DFT results

Formula	Space group	Case	Method	Remark	Result	measured
CaV2O6	C2/m	Ni on V's site	r2SCAN with HSE06 band edges	-	transition level above valence band (-1/-2) 3.65 eV; transition level below conduction band (-1/-2) 0.86 eV	-
double perovskite TiMgLa₂O₆	-	hole trapped by its own lattice distortion	r2SCAN meta-GGA	-	trapping energy 0.38 eV; level above valence band 1.45 eV; distortion energy 1.07 eV	-
LaSeF	P63/mmc	interstitial H, in the growth that favours it most	r2SCAN with HSE06 band edges	-	formation energy with Fermi level in mid gap 1.60 eV	-
rhombohedral WCa₃O₆	#148	V_W center, site at 0 0 0, multiplicity 3, Wyckoff letter a	r2SCAN with HSE06 band edges	further charges may be stable	unpaired electrons (charge -4) 0.00	-
monoclinic HfO2	P21/c	In on Hf's site next to Ti on Hf's site	HSE06 hybrid DFT	the host may rearrange around In_Hf–Ti_Hf(+1); shallow levels aren't counted	highest stable charge 1 e	-
Ca2PtSnO6	P21/c	Pt on Ca's site	r2SCAN with HSE06 band edges	further charges may be stable	unpaired electrons (charge +2) 0.00; unpaired electrons (charge +1) 1; unpaired electrons (charge 0) 0.00	-
HgZnSe2	Pna21	Se on Zn's site, in the growth that favours it most	r2SCAN+rVV10 with HSE06 band edges	-	formation energy with Fermi level at valence band top (charge +2) 0.77 eV; formation energy with Fermi level at valence band top (charge +1) 1.04 eV; formation energy with Fermi level at valence band top (charge 0) 1.39 eV; formation energy with Fermi level at valence band top (charge -1) 2.59 eV; formation energy with Fermi level at valence band top (charge -2) 3.67 eV	-
trigonal Mo₂WSe₂S₄ (0001) surface	#156	terminated by S over Mo, S and S, from the bulk band edges	r2SCAN+rVV10	-	electron affinity 4.58 eV	-
triclinic C₁₄H₂₀CuN₄O₁₂Zn (100) surface	#2	terminated by O over H and HO	r2SCAN+rVV10	-	surface energy 0.28 J/m2	-
θ-Al₂O₃	#12	N_O-V_O	HSE06 hybrid DFT	a lower state of N_O–v_O(+2) may be missing	net spin moment (charge +2) 1 μB	-
Ba4HfRu3O12	R-3m	(10-11) surface, ending in Ba over O and, on the other side, ending in Hf over Ba	r2SCAN meta-GGA	-	mean surface energy 1.34 J/m²; mean tensile surface stress averaged over directions 0.4 N/m	-
ZnO	-	Co_Zn center, Δμ at the growth limit of lowest defect ΔHf	r2SCAN with HSE06 band edges	further charges may be stable	formation energy with Fermi level in mid gap 0.05 eV	-
ZrSi₀.₅Ge₀.₅O₄	#88	random mixed crystal	r2SCAN meta-GGA	-	mean nearest neighbour distances (Ge–O) 1.76 Å; mean nearest neighbour distances (Si–O) 1.66 Å	-
orthorhombic Bi₃Rh	#63	-	r2SCAN+rVV10	-	energy of formation -0.08 eV/atom	-
c-BAs	-	As_B-C_As	HSE06 hybrid DFT	As_B–C_As can rearrange into a lower defect	net spin moment (charge -1) 0 μB	-
Nd2Co3Al9	Cmcm	neutral Nd vacancy, Nd-rich	r2SCAN meta-GGA	-	unrelaxed formation energy 3.78 eV; change of net moment without 4f moments 0.0 μB	-
chalcopyrite AgGaSe2	I-42d	Se on Ga's site	r2SCAN with HSE06 band edges	-	transition level above valence band (+1/0) 0.49 eV; transition level below conduction band (+1/0) 0.90 eV; transition level above valence band (0/-1) 0.80 eV; transition level below conduction band (0/-1) 0.60 eV	-
orthorhombic Zn₂MgS₃ (110) surface	#36	terminated by MgZnS₂ over Zn₂S₂, from the bulk band edges	HSE06 hybrid DFT	-	electron affinity 2.92 eV	-
SrGaGe	P63/mmc	(0001) surface, ending in Sr over Ge	r2SCAN meta-GGA	-	work function 3.04 eV	-
orthorhombic Co₃ErSi₂	#74	neutral V_Si center, at the Si-rich extreme	r2SCAN meta-GGA	-	defect formation energy 3.59 eV	-
Ba3V2O7	I4/mmm	(112) surface, ending in BaO over 2 O	r2SCAN+U	-	outer atoms move out from slab middle (Ba) -0.06 Å; outer atoms move out from slab middle (O) 0.57 Å	-
chalcopyrite InAgTe₂	-	N_Te center	HSE06 hybrid DFT	-	transition level above valence band (0/-1) 0.03 eV; transition level below conduction band (0/-1) 0.96 eV	-
tetragonal GeS₂	#137	N_S center, Δμ at the growth limit of lowest defect ΔHf	r2SCAN+rVV10 with HSE06 band edges	-	formation energy with Fermi level at valence band top (charge +1) 2.08 eV; formation energy with Fermi level at valence band top (charge 0) 2.79 eV; formation energy with Fermi level at valence band top (charge -1) 3.76 eV	-
Ni7Si8	P2/m	(001) surface, ending in Si over 2 Ni	r2SCAN meta-GGA	-	work function 4.77 eV	-
tetragonal Al₃Rh₄Ni (100) surface	#123	terminated by Rh₂Al₂ over NiRh₂Al	r2SCAN meta-GGA	-	work function 4.85 eV	-
half-Heusler HfRhSb	F-43m	(110) surface, ending in HfRhSb over HfRhSb, from the bulk band edges	r2SCAN meta-GGA	-	electron affinity 3.02 eV	-
cubic InIrZrMg	#216	V_Ir center	r2SCAN with HSE06 band edges	-	unpaired electrons (charge +1) 0.00; unpaired electrons (charge 0) 1; unpaired electrons (charge -1) 0.00	-
rhombohedral ZrS₂	#166	N_S center, Wyck. 6c, x/a = 0, y/b = 0, z/c = 0.21	r2SCAN+rVV10 with HSE06 band edges	-	transition level above valence band (0/-1) 0.02 eV; transition level below conduction band (0/-1) 1.61 eV	-
tetragonal SnPb₃Te₄ (001) surface	#123	terminated by PbTe over SnTe, from the bulk band edges	r2SCAN+rVV10	-	electron affinity 3.50 eV	-
tetragonal TiBa₃S₅	#140	-	r2SCAN+rVV10	-	volume 27.3 Å³/atom	volume = 27.40 Å³/atom (diffraction)
monoclinic Ag₂GeS₃	#9	V_Ge center	HSE06 hybrid DFT	further charges may be stable	transition level above valence band (0/-2) 1.22 eV; transition level below conduction band (0/-2) 0.32 eV	-
rhombohedral Al₇GaO₁₂	#148	Alᵢ center, Δμ at the growth limit of lowest defect ΔHf	r2SCAN with HSE06 band edges	-	formation energy with Fermi level in mid gap 4.70 eV	-